Relaxed structures from a DFT study of Co on Al's site in AlSb (F-43m)

They can include metastable forms and reference structures, such as a clean host or a free molecule. Learned potentials proposed many of the starting structures, and made any amorphous part.

A periodic cell (Al26CoSb27, charge +1, net moment 1 μB), relaxed in DD-RSH-CAM:
54
Lattice="9.2372 0 -9.2372 0 9.2372 -9.2372 9.2372 9.2372 0" pbc="T T T"
Sb 10.781 10.736 -16.93
Sb 13.841 13.838 -16.948
Sb 16.879 16.908 -16.912
Al 9.244 6.176 -15.394
Al 12.314 9.246 -15.398
Al 9.245 12.287 -15.414
Sb 10.777 7.7 -13.851
Sb 7.696 10.775 -13.852
Sb 13.844 10.781 -13.865
Sb 10.761 13.841 -13.866
Sb 16.931 13.839 -13.861
Sb 13.849 16.908 -13.862
Al 6.164 6.152 -12.309
Al 9.23 9.232 -12.317
Al 12.298 12.313 -12.319
Sb 10.773 4.594 -10.779
Sb 7.7 7.686 -10.775
Sb 13.83 7.694 -10.79
Sb 16.892 10.743 -10.821
Sb 4.623 10.773 -10.778
Sb 10.76 10.777 -10.78
Sb 13.851 13.838 -10.78
Sb 7.689 13.862 -10.784
Sb 10.8 16.908 -10.834
Al 15.373 6.167 -9.258
Al 9.229 6.133 -9.245
Al 3.079 6.177 -9.221
Al 6.159 9.231 -9.245
Al 12.295 9.231 -9.248
Al 3.06 12.287 -9.236
Al 9.227 12.328 -9.246
Al 15.398 12.293 -9.224
Co 9.228 18.45 -9.244
Sb 7.697 4.595 -7.698
Sb 4.625 7.7 -7.695
Sb 10.76 7.682 -7.713
Sb 7.694 10.776 -7.712
Sb 13.831 10.766 -7.708
Sb 10.764 13.864 -7.708
Al 6.152 6.144 -6.169
Al 12.299 6.149 -6.174
Al 9.226 9.23 -6.178
Al 6.155 12.313 -6.174
Al 12.303 12.325 -6.17
Al 6.14 0.024 -6.148
Sb 4.608 4.611 -4.628
Sb 7.682 7.695 -4.642
Sb 10.765 10.768 -4.642
Al 3.088 0.025 -3.098
Al 6.154 3.086 -3.084
Al 3.066 6.145 -3.086
Al 9.216 6.165 -3.101
Al 6.128 9.23 -3.107
Al 9.241 12.294 -3.076

A periodic cell (Al26CoSb27, charge -1, net moment 3 μB), relaxed in DD-RSH-CAM:
54
Lattice="9.2372 0 -9.2372 0 9.2372 -9.2372 9.2372 9.2372 0" pbc="T T T"
Al 12.299 12.3 -18.446
Al 15.401 15.405 -18.442
Sb 10.768 10.772 -16.943
Sb 13.851 13.85 -16.947
Sb 16.925 16.931 -16.923
Al 12.301 9.269 -15.411
Al 9.266 12.3 -15.413
Al 15.385 12.32 -15.386
Al 12.32 15.384 -15.391
Al 18.444 15.405 -15.401
Al 15.402 18.45 -15.401
Sb 10.775 7.703 -13.867
Sb 7.697 10.784 -13.866
Sb 13.854 10.762 -13.857
Sb 10.764 13.851 -13.861
Sb 16.946 13.852 -13.852
Sb 13.856 16.94 -13.855
Al 12.312 6.17 -12.31
Al 9.237 9.24 -12.323
Al 15.409 9.27 -12.302
Al 6.167 12.318 -12.308
Al 12.325 12.32 -12.326
Al 18.446 12.303 -12.299
Al 9.27 15.405 -12.309
Al 15.392 15.384 -12.318
Al 12.311 18.45 -12.308
Sb 10.781 4.611 -10.78
Sb 7.697 7.697 -10.777
Sb 13.868 7.704 -10.774
Sb 4.609 10.785 -10.778
Sb 10.78 10.784 -10.778
Sb 16.939 10.776 -10.771
Sb 7.7 13.876 -10.774
Sb 13.859 13.851 -10.765
Sb 10.789 16.931 -10.785
Al 15.412 12.304 -9.263
Al 12.312 15.405 -9.265
Al 9.238 6.145 -9.237
Al 6.152 9.24 -9.238
Al 12.324 9.239 -9.234
Al 9.238 12.326 -9.235
Co 9.234 18.447 -9.24
Sb 7.695 4.613 -7.692
Sb 4.609 7.703 -7.697
Sb 10.777 7.697 -7.695
Sb 7.696 10.783 -7.693
Sb 13.866 10.785 -7.695
Sb 10.777 13.874 -7.697
Al 6.164 6.169 -6.159
Al 12.312 12.319 -6.161
Al 9.24 9.241 -6.147
Sb 4.62 4.626 -4.615
Sb 7.701 7.704 -4.605
Sb 10.78 10.785 -4.605

A periodic cell (Al26CoSb27, charge -2, net moment 2 μB), relaxed in DD-RSH-CAM:
54
Lattice="9.2372 0 -9.2372 0 9.2372 -9.2372 9.2372 9.2372 0" pbc="T T T"
Al 12.305 12.291 -18.425
Al 15.428 15.429 -18.409
Sb 16.995 17.007 -17
Sb 10.769 10.755 -16.943
Sb 13.858 13.858 -16.941
Al 12.301 9.271 -15.409
Al 9.286 12.29 -15.406
Al 15.384 12.316 -15.386
Al 12.32 15.381 -15.39
Al 18.405 15.428 -15.431
Al 15.422 18.413 -15.425
Sb 10.774 7.688 -13.876
Sb 7.687 10.778 -13.872
Sb 13.855 10.761 -13.855
Sb 10.77 13.858 -13.854
Sb 16.939 13.855 -13.857
Sb 13.857 16.932 -13.855
Al 12.307 6.161 -12.307
Al 9.238 9.234 -12.334
Al 15.414 9.279 -12.296
Al 6.169 12.316 -12.305
Al 12.323 12.316 -12.326
Al 18.418 12.283 -12.298
Al 9.304 15.429 -12.281
Al 15.392 15.382 -12.32
Al 12.288 18.413 -12.289
Sb 10.778 4.589 -10.782
Sb 7.701 7.697 -10.773
Sb 13.874 7.691 -10.776
Sb 4.603 10.777 -10.785
Sb 10.773 10.776 -10.773
Sb 7.697 13.888 -10.777
Sb 13.855 13.855 -10.772
Sb 16.963 10.731 -10.748
Sb 10.715 17.006 -10.715
Al 15.413 12.283 -9.293
Al 12.281 15.427 -9.304
Co 9.257 0.085 -9.219
Al 9.236 6.127 -9.236
Al 6.141 9.233 -9.234
Al 12.334 9.235 -9.237
Al 9.237 12.339 -9.236
Sb 7.692 4.588 -7.694
Sb 4.598 7.687 -7.699
Sb 10.773 7.695 -7.701
Sb 7.7 10.777 -7.699
Sb 13.872 10.781 -7.689
Sb 10.777 13.888 -7.695
Al 6.169 6.162 -6.166
Al 12.305 12.316 -6.167
Al 9.236 9.233 -6.139
Sb 4.619 4.62 -4.619
Sb 7.699 7.691 -4.596
Sb 10.784 10.78 -4.601

A periodic cell (Al26CoSb27, charge -2, net moment 2 μB), relaxed in DD-RSH-CAM:
54
Lattice="9.2372 0 -9.2372 0 9.2372 -9.2372 9.2372 9.2372 0" pbc="T T T"
Al 12.309 12.307 -18.445
Al 15.404 15.402 -18.442
Sb 10.785 10.788 -16.927
Sb 13.855 13.858 -16.936
Sb 16.935 16.939 -16.932
Al 12.309 9.256 -15.402
Al 9.266 12.307 -15.402
Al 15.39 12.307 -15.387
Al 12.316 15.386 -15.395
Al 18.445 15.399 -15.402
Al 15.403 18.451 -15.403
Sb 10.781 7.7 -13.87
Sb 7.698 10.785 -13.86
Sb 13.855 10.772 -13.856
Sb 10.776 13.859 -13.856
Sb 16.938 13.86 -13.854
Sb 13.856 16.943 -13.855
Al 12.314 6.16 -12.312
Al 9.242 9.226 -12.323
Al 15.404 9.261 -12.306
Al 6.168 12.317 -12.307
Al 12.323 12.306 -12.322
Al 18.444 12.306 -12.308
Al 9.27 15.401 -12.306
Al 15.396 15.383 -12.315
Al 12.309 18.451 -12.307
Sb 10.782 4.614 -10.783
Sb 7.699 7.704 -10.773
Sb 13.871 7.702 -10.78
Sb 4.615 10.784 -10.775
Sb 10.777 10.784 -10.778
Sb 16.931 10.787 -10.78
Sb 7.702 13.882 -10.771
Sb 13.856 13.859 -10.773
Sb 10.781 16.939 -10.776
Al 15.404 12.306 -9.266
Al 12.309 15.398 -9.265
Co 9.24 0.007 -9.234
Al 9.235 6.137 -9.237
Al 6.151 9.226 -9.23
Al 12.323 9.228 -9.243
Al 9.237 12.316 -9.236
Sb 7.691 4.613 -7.691
Sb 4.605 7.699 -7.692
Sb 10.773 7.704 -7.702
Sb 7.696 10.785 -7.696
Sb 13.862 10.784 -7.7
Sb 10.773 13.88 -7.7
Al 6.163 6.16 -6.158
Al 9.231 9.227 -6.15
Al 12.307 12.314 -6.166
Sb 4.618 4.625 -4.619
Sb 7.695 7.703 -4.601
Sb 10.774 10.784 -4.612

A periodic cell (Al26CoSb27, charge -4), relaxed in DD-RSH-CAM:
54
Lattice="9.2372 0 -9.2372 0 9.2372 -9.2372 9.2372 9.2372 0" pbc="T T T"
Al 12.275 12.273 -18.434
Al 15.407 15.404 -18.426
Sb 10.751 10.73 -16.96
Sb 13.84 13.847 -16.957
Sb 16.979 16.989 -17.024
Al 12.295 9.255 -15.419
Al 9.289 12.271 -15.419
Al 15.377 12.298 -15.388
Al 12.306 15.366 -15.403
Al 18.408 15.419 -15.447
Al 15.422 18.403 -15.437
Sb 10.765 7.698 -13.887
Sb 7.687 10.774 -13.878
Sb 13.844 10.766 -13.868
Sb 10.749 13.863 -13.858
Sb 16.941 13.867 -13.873
Sb 13.846 16.935 -13.864
Al 12.292 6.145 -12.322
Al 9.236 9.215 -12.333
Al 15.395 9.259 -12.313
Al 6.16 12.296 -12.309
Al 12.315 12.297 -12.341
Al 18.397 12.27 -12.31
Al 9.287 15.419 -12.282
Al 15.387 15.366 -12.325
Al 12.27 18.403 -12.29
Sb 10.758 4.596 -10.795
Sb 7.687 7.704 -10.779
Sb 13.861 7.692 -10.789
Sb 16.942 10.723 -10.767
Sb 4.591 10.769 -10.783
Sb 10.771 10.789 -10.788
Sb 13.85 13.849 -10.775
Sb 7.691 13.879 -10.78
Sb 10.71 16.99 -10.705
Al 12.319 9.217 -9.256
Al 15.417 12.271 -9.301
Al 12.285 15.404 -9.303
Co 9.232 0.081 -9.239
Al 9.227 6.122 -9.245
Al 6.141 9.215 -9.231
Al 9.232 12.306 -9.242
Sb 7.693 4.595 -7.701
Sb 4.596 7.69 -7.703
Sb 10.769 7.704 -7.711
Sb 7.688 10.79 -7.7
Sb 13.867 10.773 -7.706
Sb 10.772 13.881 -7.705
Al 6.166 6.145 -6.169
Al 9.223 9.217 -6.155
Al 12.302 12.297 -6.176
Sb 4.613 4.621 -4.624
Sb 7.691 7.699 -4.603
Sb 10.77 10.778 -4.611

A periodic cell (Al26CoSb27, charge +2, net moment 2 μB), relaxed in DD-RSH-CAM:
54
Lattice="9.2372 0 -9.2372 0 9.2372 -9.2372 9.2372 9.2372 0" pbc="T T T"
Al 12.304 12.303 -18.465
Sb 10.789 10.737 -16.921
Sb 13.85 13.838 -16.941
Sb 16.888 16.913 -16.901
Al 9.252 6.189 -15.387
Al 12.323 9.264 -15.389
Al 9.252 12.303 -15.408
Sb 13.854 10.784 -13.855
Sb 10.767 13.841 -13.858
Sb 13.858 16.912 -13.853
Sb 10.782 7.704 -13.843
Sb 7.702 10.777 -13.845
Sb 16.945 13.838 -13.85
Al 6.171 6.16 -12.303
Al 12.31 6.165 -12.314
Al 15.376 9.246 -12.334
Al 9.235 9.251 -12.307
Al 12.307 12.329 -12.308
Sb 10.781 4.599 -10.77
Sb 7.705 7.685 -10.77
Sb 13.84 7.695 -10.779
Sb 16.904 10.743 -10.81
Sb 4.631 10.777 -10.771
Sb 10.771 10.778 -10.771
Sb 13.861 13.838 -10.767
Sb 7.699 13.865 -10.773
Sb 10.811 16.914 -10.825
Al 6.171 3.067 -9.214
Al 3.085 6.19 -9.214
Al 9.238 6.153 -9.237
Al 15.386 6.182 -9.246
Al 6.168 9.25 -9.239
Al 12.305 9.247 -9.236
Al 9.236 12.34 -9.238
Co 9.237 18.458 -9.236
Sb 7.706 4.6 -7.691
Sb 4.633 7.704 -7.69
Sb 10.773 7.681 -7.7
Sb 7.703 10.778 -7.701
Sb 13.839 10.769 -7.696
Sb 10.771 13.866 -7.701
Al 3.074 3.103 -6.162
Al 6.162 6.164 -6.162
Al 12.311 6.159 -6.163
Al 9.238 9.246 -6.168
Al 6.166 12.329 -6.165
Al 6.148 0.035 -6.139
Sb 4.617 4.614 -4.619
Sb 7.694 7.697 -4.632
Sb 10.777 10.77 -4.634
Al 3.098 0.036 -3.09
Al 0.017 3.068 -3.066
Al 6.164 3.104 -3.074
Al 9.228 6.181 -3.089

A periodic cell (Al26CoSb27), relaxed in DD-RSH-CAM with forces of up to 0.14 eV/Å left:
54
Lattice="9.2372 0 -9.2372 0 9.2372 -9.2372 9.2372 9.2372 0" pbc="T T T"
Al 12.304 12.307 -18.423
Sb 17.024 16.911 -17.01
Sb 10.762 10.728 -16.939
Sb 13.852 13.883 -16.931
Al 12.32 9.268 -15.389
Al 9.292 12.312 -15.398
Al 15.392 12.334 -15.396
Sb 7.734 10.78 -13.851
Sb 13.852 10.798 -13.858
Sb 10.786 13.884 -13.855
Sb 16.926 13.883 -13.854
Sb 13.855 16.997 -13.854
Sb 10.8 7.696 -13.85
Al 6.152 6.194 -12.319
Al 9.253 9.222 -12.308
Al 15.386 9.268 -12.327
Al 6.157 12.293 -12.316
Al 12.318 12.334 -12.314
Al 18.422 12.313 -12.312
Sb 10.776 4.579 -10.778
Sb 7.712 7.692 -10.761
Sb 13.855 7.697 -10.798
Sb 16.947 10.728 -10.779
Sb 10.778 10.789 -10.775
Sb 7.686 13.848 -10.789
Sb 13.859 13.882 -10.777
Sb 4.619 10.778 -10.741
Sb 10.691 16.914 -10.696
Al 12.31 9.22 -9.252
Al 15.409 12.306 -9.286
Co 9.233 0.028 -9.239
Al 9.237 6.118 -9.236
Al 3.073 6.17 -9.215
Al 6.165 9.222 -9.221
Al 9.237 12.328 -9.236
Sb 7.699 4.578 -7.695
Sb 4.623 7.696 -7.673
Sb 10.763 7.691 -7.71
Sb 7.697 10.789 -7.697
Sb 13.86 10.771 -7.733
Sb 10.791 13.842 -7.681
Al 6.22 0.054 -6.211
Al 6.166 6.13 -6.163
Al 0.018 6.165 -6.155
Al 12.323 6.192 -6.153
Al 9.221 9.221 -6.165
Al 12.321 12.286 -6.157
Sb 4.618 4.595 -4.619
Sb 7.676 7.696 -4.621
Sb 10.741 10.775 -4.619
Al 3.074 6.13 -3.07
Al 9.223 6.166 -3.078
Al 3.021 0.057 -3.02
Al 6.164 6.169 -0.015

A periodic cell (Al26CoSb27, net moment 2 μB), relaxed in DD-RSH-CAM:
54
Lattice="9.2372 0 -9.2372 0 9.2372 -9.2372 9.2372 9.2372 0" pbc="T T T"
Al 12.302 12.314 -18.443
Sb 10.777 10.765 -16.932
Sb 13.844 13.859 -16.935
Sb 16.928 16.892 -16.923
Al 9.232 6.162 -15.387
Al 12.313 9.269 -15.398
Al 9.269 12.315 -15.407
Al 15.387 12.331 -15.39
Sb 10.789 7.695 -13.859
Sb 7.714 10.778 -13.857
Sb 13.854 10.78 -13.857
Sb 10.778 13.859 -13.865
Sb 13.856 16.963 -13.855
Sb 16.932 13.859 -13.846
Al 6.156 6.181 -12.316
Al 9.249 9.233 -12.318
Al 15.396 9.27 -12.315
Al 6.168 12.311 -12.307
Al 12.323 12.331 -12.321
Al 18.444 12.318 -12.304
Sb 10.779 4.606 -10.779
Sb 7.705 7.703 -10.768
Sb 13.861 7.695 -10.787
Sb 4.616 10.779 -10.762
Sb 10.784 10.782 -10.78
Sb 16.932 10.766 -10.781
Sb 7.701 13.859 -10.772
Sb 13.866 13.859 -10.776
Sb 10.786 16.892 -10.785
Al 15.409 12.316 -9.266
Al 9.237 6.144 -9.236
Al 3.084 6.163 -9.241
Al 15.391 6.163 -9.229
Al 6.154 9.233 -9.226
Al 12.322 9.233 -9.246
Co 18.472 9.238 -9.239
Al 9.238 12.317 -9.236
Sb 7.696 4.606 -7.694
Sb 4.615 7.694 -7.684
Sb 10.77 7.702 -7.705
Sb 7.691 10.782 -7.691
Sb 13.861 10.777 -7.709
Sb 10.776 13.857 -7.698
Al 6.183 0.019 -6.178
Al 6.159 6.152 -6.155
Al 12.318 6.18 -6.157
Al 9.227 9.233 -6.155
Al 12.31 12.309 -6.163
Sb 4.62 4.598 -4.617
Sb 7.687 7.696 -4.612
Sb 10.762 10.777 -4.614
Al 3.057 0.019 -3.055
Al 3.081 6.152 -3.079
Al 9.245 6.162 -3.085
